DFT (PBEsol) predicts that Si2N2O (space group Cmc21) (-2.4% biaxial strain in the (001) plane) has a distance from O to its farthest first-shell neighbor of 1.625 Å and an ε_zz (z normal to the (001) plane) of 0.409 %.
DFT (PBE) predicts that ordered Sn₀.₅Ge₀.₅ (space group P6₃/mmc, hexagonal) has a Fermi-surface average of v_F of 9.234 10⁵ m/s.
DFT (PBEsol) gives HfTa₂C₃ (space group I4/mmm, tetragonal) a cell volume per atom of 11.3 Å³/atom.
revPBE gives Zn₂Ga₂O₅ (space group P6₃/mmc, hexagonal) a m_e* of 0.20 m₀.
mBJ gives bridgmanite (MgSiO3) (space group Pnma) (+1.5% uniaxial strain along [100]) a hole effective mass m_h* harmonically averaged over directions of 1.706 m₀.
GW (G0W0@PBEsol) predicts that anatase (titanium dioxide) (+3% (001) biaxial strain) has a calculated bandgap energy of 3.37 eV. Experiment gives unstrained TiO2 (anatase, I41/amd) a band gap of 3.2 eV (bulk).
MACE-MPA-0 (machine-learned potential) predicts that Fe2CoPdNi4 (space group C2/m) (+0.75% uniaxial strain along [010]) has a cell volume per atom of 11.9 Å³/atom.
DFT (PBEsol) predicts that NiFe₃N (space group Pm-3m, cubic) has a magnetization M of 1.53 μB/atom. When it is measured, the saturation moment per atom is 1.43 μB (powder).
PBE+D3(BJ) predicts that 4H-tin disulfide has an a-axis length of 3.666 Å, a cell length c of 11.64 Å, a density ρ of 4.481 g/cm^3, an average nearest-neighbor distance ⟨d_NN⟩ of 2.582 Å and a shortest interatomic distance involving Sn of 2.581 Å. Measurements on it find a = 3.65, c = 11.8 Å (berndtite-4H). Measurements on SnS2 (P-3m1) find a density of 4.49 g/cm³.
PBE+D4 predicts that MgAuBi (space group P4/nmm, tetragonal) has a heat of formation of -0.20 eV atom⁻¹.
DFT (PBE) gives HfTaZr2Si4 (space group Pmmm) (on the lattice of HfTaTi2Si4) a density of states N(E) averaged over approximately E_F ± 0.2 eV of 0.492 states/eV per atom.
PBE+U predicts that GdFe₄As₁₂ (space group Im-3, cubic) has a heat of formation of -0.36 eV atom⁻¹.
DFT-LDA gives SnSi3Ge4 (space group P3m1) (+3% shear strain between [0001] and [1-100]) a density of states N(E) averaged over approximately E_F ± 0.2 eV of 0.108 states/eV per atom, a strain energy per atom of 2.433 meV/atom and a τ_shear of 1.161 GPa.
WC gives CoWP (space group Pnma, orthorhombic) (+3.6% [010]/[001] shear strain) a density of states N(E) averaged over approximately E_F ± 0.4 eV of 0.629 states/eV per atom, a strain energy per atom of 5.955 meV/atom and a τ_shear of 4.364 GPa.
MACE-MPA-0 (machine-learned potential) predicts that Mn₂CoNiSb₂ (space group R3m, rhombohedral) has a cell volume per atom of 17.0 Å³/atom.
DFT (PBEsol) gives KAlMo₂O₈ (potassium aluminum molybdate) (space group P-3m1, trigonal) (at a pressure of 1.5 GPa) an a-axis length of 5.530 Å, a cell length c of 6.832 Å, a density ρ of 3.542 g/cm^3 and an average nearest-neighbor distance ⟨d_NN⟩ of 1.849 Å. Experimentally, KAlMo2O8 (P-3m1) at ambient pressure has a = 5.545, c = 7.07 Å and a density of 3.42 g/cm³ (directly measured density).